Simulation summary

formula, space group, case, theory, remark, result, observed
AlPSe2S2, P222, -, r2SCAN+rVV10, -, formation energy per atom -0.5 eV atom⁻¹, -
FeSi3, Pbam, -, DFT-r2SCAN, -, cell volume per atom 13 A^3/atom, -
ZrNbMn3Zn, P-3m1, -, DFT-r2SCAN, -, net magnetization 0.0 μ_B/atom, -
BaRh2SiS6, Cc, -, DFT-r2SCAN, -, cell volume per atom 23 A^3/atom, -
vanadium antimonide, P4/nmm, -, r2SCAN+rVV10, -, ρ_calc 6.68 g/cm3; cohesive energy per atom 3.66 eV atom⁻¹; density of states at the Fermi level 0.863 per eV per atom, -
NaBaOsReO6, F-43m, -, DFT-HSE06, -, theoretical band gap 0.7 eV, -
ScBe4C2N, R3m, -, DFT-r2SCAN, -, ρ_calc 3.11 g/cm3; energy above the convex hull of competing phases 53 meV/atom; cohesive energy per atom 5.61 eV atom⁻¹, -
RbYO2, R-3m, -, DFT-r2SCAN, -, shear modulus of elasticity 52 GPa; E 130 GPa, -
Ca4HfAs4, C2/c, -, r2SCAN+rVV10, -, cell volume per atom 24 A^3/atom, -
In2UO6, P321, -, r2SCAN+rVV10, -, bulk modulus B 156 GPa, -
Mo3GaC2, P63/mmc, no spin, DFT-r2SCAN, -, cell volume per atom 12 A^3/atom, -
Ag4RuO5, C2/c, -, DFT-r2SCAN, -, highest magnetic moment on any atom 1.28 μB; volume magnetization μ0M 0.00 T; Fermi-level spin polarization magnitude 0.00 %; FM stabilisation energy against the most favourable competing order -36 meV per magnetic atom, -
HfFe4Al8, I4/mmm, -, DFT-r2SCAN, -, formation energy per atom -0.4 eV atom⁻¹, -
Mg3VO4, R-3m, -, r2SCAN+U, -, ρ_calc 4.12 g/cm3; energy above the convex hull of competing phases 0 meV/atom, -
Ag5Co3F14, R-3m, -, DFT-r2SCAN, the magnetic order is undecided, highest magnetic moment on any atom 2.96 μB; volume magnetization μ0M 0.16 T; Fermi-level spin polarization magnitude 67 %; FM stabilisation energy against the most favourable competing order -38.4 meV per magnetic atom, -
BeScON, Pca21, (210) surface, DFT-r2SCAN, -, surface energy per unit area 1.3 J/m², -
Mn2NiSn, F-43m, -, DFT-r2SCAN, -, net magnetization 0.1 μ_B/atom, "Mn2NiSn (alloy, Fm-3m): saturation moment per atom = 0.7 μB (3 K, SQUID M(H) extrapolated from 7 T to zero field)"
CoNi7, Fm-3m, -, DFT-r2SCAN, -, net magnetization 0.9 μ_B/atom, -
Mn3FeRe3F21, Cc, -, r2SCAN+U, -, cell volume per atom 14 A^3/atom, -
NaRaP, P-62m, -, the relaxation of a second structure type (r2SCAN), -, theoretical Kohn–Sham gap change on transformation to the half-Heusler phase -0.06 eV; volume change on transformation to the half-Heusler structure 15.9 %, -
Y2PaC2, P-3m1, -, DFT-r2SCAN, -, theoretical band gap 0.0 eV, -
Al3B2, P-3m1, -, DFT-r2SCAN, -, ρ_calc 2.91 g/cm3; energy above the convex hull of competing phases 28 meV/atom; cohesive energy per atom 4.64 eV atom⁻¹; density of states at the Fermi level 0.22 per eV per atom, -
Te2S, P21, -, r2SCAN+rVV10, -, ρ_calc 5.20 g/cm3; cohesive energy per atom 2.66 eV atom⁻¹, -
NbCrPt5, Cm, -, DFT-r2SCAN, -, ρ_calc 17.34 g/cm3; energy above the convex hull of competing phases 51 meV/atom; cohesive energy per atom 6.01 eV atom⁻¹; density of states at the Fermi level 0.61 per eV per atom, -